Computed values

rock salt ZnO in Fm-3m | DFT (PBEsol) | average volume per atom 9.7 A^3/atom [experiment: ZnO (P63mc): volume = 11.80 Å³/atom (diffraction)]
PtGe2 in Pnnm | optB88-vdW | average volume per atom 19.0 A^3/atom [experiment: volume = 17.39 Å³/atom (diffraction)]
cubic HfZr₃N₄ in Pm-3m | SevenNet-l3i5 (machine-learned potential) | average volume per atom 12.1 A^3/atom
tetragonal HfZrSi₂O₈ in I-4m2 | DFT-LDA | average volume per atom 10.6 A^3/atom
monoclinic In₄TeSeS₂ in Cm | PET-MAD-S 1.6+D3(BJ) (machine-learned potential) | average volume per atom 29.5 A^3/atom
Ti4Ni4SiGe3 in P-43m | MACE-MPA-0+D3(BJ) (machine-learned potential) | average volume per atom 14.4 A^3/atom
SnSi3O8 in Cmmm | SevenNet-l3i5 (machine-learned potential) | average volume per atom 9.1 A^3/atom
trigonal Al₂NP in P3m1 | PET-OMat-S (machine-learned potential) | average volume per atom 15.2 A^3/atom
AlSb in F-43m | r2SCAN+D3(BJ) | average volume per atom 29.1 A^3/atom [experiment: volume = 28.86 Å³/atom (diffraction)]
orthorhombic BaCaZr₂O₆ in Imm2 | MACE-MPA-0 (machine-learned potential) | average volume per atom 14.5 A^3/atom
AuCu2AsSeS3 in Cm | PET-OMat-S (machine-learned potential) | average volume per atom 20.8 A^3/atom
monoclinic Ca₂Sn₂SiGeO₁₀ in C2 | SevenNet-0 (machine-learned potential) | average volume per atom 13.0 A^3/atom
orthorhombic NbV₃O₈ in C222 | DFT (PBEsol) | average volume per atom 11.3 A^3/atom
rhombohedral Ga₂NAs in R3m | DFT (PBEsol) | average volume per atom 16.6 A^3/atom
tetragonal InGaAl₂N₄ in I-4 | r2SCAN meta-GGA | average volume per atom 11.8 A^3/atom
Mg4ZnCdO6 in C2/m | DFT (PBEsol) | average volume per atom 10.1 A^3/atom
monoclinic Cd₂MgZn₃O₆ in Cm | DFT (PBE) | average volume per atom 13.8 A^3/atom
orthorhombic PdAg₂ in Immm | DFT (PBE) | average volume per atom 16.8 A^3/atom
Na2Li4CdCl8 in I4/mmm | SevenNet-0+D3(BJ) (machine-learned potential) | average volume per atom 19.6 A^3/atom
rhombohedral ScInN₂ in R-3m | DFT (PBE) | average volume per atom 12.3 A^3/atom
1T-TiSe₂ | DFT-LDA | average volume per atom 20.1 A^3/atom [experiment: volume = 21.80 Å³/atom (diffraction)]
tetragonal SrAu₂O₄ in I4₁/a | DFT (PBE) | average volume per atom 14.6 A^3/atom [experiment: volume = 13.88 Å³/atom (diffraction)]
zinc blende CdSe | DFT (PBEsol) | average volume per atom 28.0 A^3/atom [experiment: CdSe (P63mc): volume = 28.05 Å³/atom (diffraction)]
orthorhombic Hg₂ZnTeS₂ in Imm2 | Stillinger-Weber (force field) | average volume per atom 26.0 A^3/atom
rhombohedral GaIn₃As₄ in R3m | DFT (PBE) | average volume per atom 28.1 A^3/atom
orthorhombic NiGe in Pnma | DFT (PBE) | average volume per atom 13.8 A^3/atom [experiment: volume = 13.40 Å³/atom (diffraction)]
monoclinic SiC in Pm | DFT (PBE) | average volume per atom 11.1 A^3/atom [experiment: SiC (R3m): volume = 10.33 Å³/atom (diffraction)]
antiperovskite Sr₃SnO in Pm-3m | DFT (PBE) | average volume per atom 27.8 A^3/atom
tetragonal Ti₃Nb in I4/mmm | DFT (PBE) | average volume per atom 17.6 A^3/atom
triclinic Si₅C₇ in P1 | GFN1-xTB (tight binding) | average volume per atom 9.9 A^3/atom
monoclinic Si₂GeO₆ in C2 | DFT (PBEsol) | average volume per atom 13.1 A^3/atom
orthorhombic In₃SbAs₂ in Cmc2₁ | MACE-MPA-0 (machine-learned potential) | average volume per atom 31.7 A^3/atom